PBE predicts that SbGa2As3 [Imm2] has a volumetric mass density of 5.173 g cm⁻³, an average nearest-neighbor distance of 2.553 angstrom, a lattice parameter a of 4.051 angstrom, a b of 14.47 angstrom, a c of 5.320 angstrom and a mean distance between the antimony site and the 4 closest atoms of 2.780 angstrom.
PBEsol predicts that Pb2CaFeO4 [Pmmm] has a volumetric mass density of 7.791 g cm⁻³, an average nearest-neighbor distance of 2.123 angstrom, a lattice parameter a of 3.505 angstrom, a b of 4.272 angstrom, a c of 8.176 angstrom and a mean distance between the lead site and the 8 closest atoms of 2.729 angstrom.
Experimentally, BaSnO3 (Pm-3m) has a density of 7.24 g/cm³ (cubic, 298 K) and a = 4.119 Å (cubic perovskite, XRD). r²SCAN predicts that cubic barium tin oxide has a volumetric mass density of 7.139 g cm⁻³, an average nearest-neighbor distance of 2.239 angstrom, a lattice parameter a of 4.135 angstrom and a mean distance between the barium site and the 12 closest atoms of 2.924 angstrom.
In the lab, SnO2 (cassiterite (rutile type), P42/mnm) shows a density of 6.8 g/cm³. PBEsol predicts that fluorite-type stannic oxide has a volumetric mass density of 7.613 g cm⁻³, an average nearest-neighbor distance of 2.202 angstrom, a lattice parameter a of 5.085 angstrom and a mean distance between the tin site and the 8 closest atoms of 2.202 angstrom.
PBEsol predicts that Ir2CoNiAl4 [P4/mmm] has a volumetric mass density of 10.04 g cm⁻³, an average nearest-neighbor distance of 2.531 angstrom, a lattice parameter a of 5.883 angstrom, a c of 2.916 angstrom and a mean distance between the iridium site and the 8 closest atoms of 2.540 angstrom.
PBEsol gives MgZn2Se3 [P3m1] a volumetric mass density of 4.593 g cm⁻³, an average nearest-neighbor distance of 2.467 angstrom, a lattice parameter a of 4.047 angstrom, a c of 19.98 angstrom and a mean distance between the selenium site and the 4 closest atoms of 2.486 angstrom.
Experimentally, Zr2Ni (I4/mcm) has a density of 7.234 g/cm³ (single crystal, 293 K) and a = 6.487, c = 5.266 Å (diffraction). PBE gives C16 Zr2Ni [I4/mcm] a volumetric mass density of 7.243 g cm⁻³, an average nearest-neighbor distance of 2.714 angstrom, a lattice parameter a of 6.503 angstrom, a c of 5.230 angstrom and a mean distance between the nickel site and the 10 closest atoms of 2.733 angstrom.
PBEsol gives AuIn2Sn2 [I4mm] a volumetric mass density of 9.240 g cm⁻³, an average nearest-neighbor distance of 3.107 angstrom, a lattice parameter a of 3.315 angstrom, a c of 21.71 angstrom and a mean distance between the gold site and the 14 closest atoms of 3.252 angstrom.
Experimentally, CuAlO2 (rhombohedral, R-3m) has a density of 5.104 g/cm³ (X-ray). PBE gives CuAlO2 (copper(I) aluminate) [P4mm] a volumetric mass density of 4.629 g cm⁻³, an average nearest-neighbor distance of 1.953 angstrom, a lattice parameter a of 3.642 angstrom and a mean distance between the aluminum site and the 4 closest atoms of 1.822 angstrom.
PBEsol predicts that CaBSiN [P4/nmm] has a volumetric mass density of 3.094 g cm⁻³, an average nearest-neighbor distance of 1.849 angstrom, a lattice parameter a of 3.561 angstrom, a c of 7.872 angstrom and a mean distance between the silicon site and the 8 closest atoms of 2.373 angstrom.
PBE predicts that Al5GaP6 [P31m] has a volumetric mass density of 2.587 g cm⁻³, an average nearest-neighbor distance of 2.382 angstrom, a lattice parameter a of 6.732 angstrom, a c of 6.386 angstrom and a mean distance between the phosphorus site and the 4 closest atoms of 2.385 angstrom.
r²SCAN predicts that CsBiNb2O7 [P4/mmm] has a volumetric mass density of 6.185 g cm⁻³, an average nearest-neighbor distance of 2.110 angstrom, a lattice parameter a of 3.886 angstrom, a c of 11.37 angstrom and a mean distance between the bismuth site and the 12 closest atoms of 2.703 angstrom.
PBEsol predicts that Cd2ZrHfO6 [P4/mmm] has a volumetric mass density of 7.251 g cm⁻³, an average nearest-neighbor distance of 2.198 angstrom, a lattice parameter a of 4.073 angstrom, a c of 8.151 angstrom and a mean distance between the hafnium site and the 6 closest atoms of 2.032 angstrom.
LDA predicts that LaTiSi [I41md] has a volumetric mass density of 5.275 g cm⁻³, an average nearest-neighbor distance of 2.724 angstrom, a lattice parameter a of 4.202 angstrom, a c of 15.32 angstrom and a mean distance between the titanium site and the 3 closest atoms of 2.491 angstrom.
PBE gives WCoSi4 [P4/mmm] a volumetric mass density of 6.909 g cm⁻³, an average nearest-neighbor distance of 2.358 angstrom, a lattice parameter a of 3.547 angstrom, a c of 6.783 angstrom and a mean distance between the tungsten site and the 8 closest atoms of 2.610 angstrom.
PBEsol predicts that BaGa2HfO6 [I-42m] has a volumetric mass density of 7.998 g cm⁻³, an average nearest-neighbor distance of 2.066 angstrom, a lattice parameter a of 5.428 angstrom, a c of 7.769 angstrom and a mean distance between the gallium site and the 6 closest atoms of 2.003 angstrom.